DFT results

compound & symmetry & system & theory & remark & result & measured \\
\hline
magnesium cadmium selenide (MgCdSe2) & P-6m2, hexagonal & - & DFT-PBEsol & doubtful: the gap is so narrow that the bands may be crossed or inverted & calculated direct band gap 0.541 eV & - \\
Ag2HfSO6 & Fm-3m & at 7.5 GPa & DFT-PBEsol & - & calculated direct band gap 2.597 eV & - \\
B3P2As & Pmm2 & at 8 GPa & DFT-HSE06 & - & calculated direct band gap 2.003 eV & - \\
Hg2 S1 Se1 Te6 Zn6 & Cm, monoclinic & - & evGW0@r²SCAN & - & calculated direct band gap 1.133 eV & - \\
RhC6N6H3 & P-31m & +2.4% biaxial strain in the (0001) plane, other dimensions held & DFT-HSE06 & - & calculated direct band gap 6.830 eV; direction-averaged hole mass m_h (harmonic mean) 3.247 mₑ; strain energy per atom 5.660 meV atom⁻¹; mean in-plane stress σ_∥ (positive = tensile) 2.661 GPa & - \\
C18H4Cl4As4S4 & P-1, triclinic & - & HLE16 & - & calculated direct band gap 0.951 eV & - \\
CH3Cl & Cmc21 & at 1.5 GPa & r²SCAN0 & - & calculated direct band gap 8.413 eV & - \\
C10H8BrP3O2 & P2_1/m, monoclinic & - & B1WC & - & calculated direct band gap 3.385 eV & - \\
C6H4S4 & P2_1/c, monoclinic & under an applied pressure of 4.5 GPa & DD-RSH-CAM & - & calculated direct band gap 2.265 eV & - \\
O6 P2 Pd1 Sr1 & R3, rhombohedral & - & DFT-HSE06 & - & calculated direct band gap 2.685 eV & - \\
Ag3AsO4 & C2/c & - & BEEF-vdW & - & calculated direct band gap 0.595 eV & Ag3AsO4 (P-43n): band gap 1.6 eV (powder) \\
C8H6I4 & P-1 & at 3 GPa & TASK & - & calculated direct band gap 2.913 eV & - \\
Cd1 Mg1 Se1 Te1 & R3m, rhombohedral & - & DFT-HSE06 & - & calculated direct band gap 1.820 eV; direction-averaged hole mass m_h (harmonic mean) 0.314 mₑ & - \\
C3H5N9 & P-1, triclinic & biaxially strained by +3% in the (001) plane & r²SCAN+D3(BJ) & doubtful: the cell isn't fully relaxed & calculated direct band gap 3.728 eV & - \\
lead titanium oxide (Pb2TiO4) & I4/mmm, tetragonal & under an applied pressure of 6 GPa & LDA+U & - & calculated direct band gap 1.705 eV & - \\
Bi2 Cl1 I1 S2 & P3m1, trigonal & constrained to the Bi2Se2ICl lattice & DD-RSH-CAM & - & calculated direct band gap 2.143 eV & - \\
magnesium cadmium zinc selenide (MgCdZnSe3) & P6_3mc, hexagonal & under an applied pressure of 6 GPa & GW (G₀W₀@HSE06) & - & calculated direct band gap 2.869 eV; median of the energy distribution of optical transitions 7.488 eV & - \\
I4 K1 Sb1 & C2/m, monoclinic & biaxially strained by +1.5% in the (100) plane & TM & - & calculated direct band gap 1.657 eV & - \\
B1 Ca1 N1 O5 & P3_121, trigonal & - & optB88-vdW & - & calculated direct band gap 3.200 eV & - \\
barium strontium oxide (BaSrO4) & C2/m, monoclinic & - & DFT-HSE06 & - & calculated direct band gap 4.844 eV; median of the energy distribution of optical transitions 11.76 eV & - \\
chalcopyrite MgGeP2 & - & biaxially strained by +3% in the (001) plane & DFT-HSE06 & - & calculated direct band gap 1.843 eV; direction-averaged hole mass m_h (harmonic mean) 0.287 mₑ; median of the energy distribution of optical transitions 5.264 eV; strain energy per atom 9.870 meV atom⁻¹; mean in-plane stress σ_∥ (positive = tensile) 2.369 GPa & unstrained MgGeP2 (sphalerite, F-43m): band gap 2.0 eV \\
Al4 Ga4 Se7 Te1 & P3m1, trigonal & biaxially strained by +0.75% in the (0001) plane & HSE06+D3(BJ) & - & calculated direct band gap 1.832 eV & - \\
lanthanum niobium oxide (LaNbO4) & I4_1/amd, tetragonal & - & DFT-HSE06 & - & calculated direct band gap 5.927 eV; modulus of rigidity (Hill average) 34.95 GPa; Young's modulus (Voigt–Reuss–Hill average) 95.32 GPa; elastic constant C11 200.8 GPa; elastic constant C12 49.54 GPa; elastic constant C13 77.42 GPa & LaNbO4 (monoclinic fergusonite, C2/c): band gap 4.35 eV (powder, UV-vis diffuse reflectance) \\
Cu6 O7 Si2 & P2/c, monoclinic & - & GW (G₀W₀@r²SCAN) & - & calculated direct band gap 1.397 eV & - \\
O8 P2 Zn3 & P-1, triclinic & uniaxial strain ∥ [010]: -0.75% & GW (G₀W₀@r²SCAN) & - & calculated direct band gap 6.357 eV & - \\
Zn4SeTe2S & Cm & +1.6% uniaxial strain along [001], other dimensions held & DSH & - & calculated direct band gap 2.050 eV & - \\
lead mercury zinc sulfide (Pb3HgZnS5) & R3m, rhombohedral & - & DFT-HSE06 & - & calculated direct band gap 1.747 eV & - \\
lithium titanium bromide (Li2TiBr6) & P-31m, trigonal & - & HSE06+D3 & - & calculated direct band gap 2.809 eV & - \\
Sr2FeCuO4 & C2/m & at 1.5 GPa & PBE0 & - & calculated direct band gap 3.443 eV; largest on-site spin moment 2.635 μ_B & - \\
calcium tin oxide (CaSnO3) & R-3, rhombohedral & - & DFT-r2SCAN & - & calculated direct band gap 4.056 eV & - \\
Al1 Li1 O6 Pb1 Sn1 & R3, rhombohedral & - & HSE12s & - & calculated direct band gap 3.100 eV & - \\
fluorite ZrO2 & - & - & rVV10+U & - & calculated direct band gap 3.645 eV & ZrO2 (monoclinic, P21/c): smallest direct gap 5.3 eV (electron energy loss spectroscopy) \\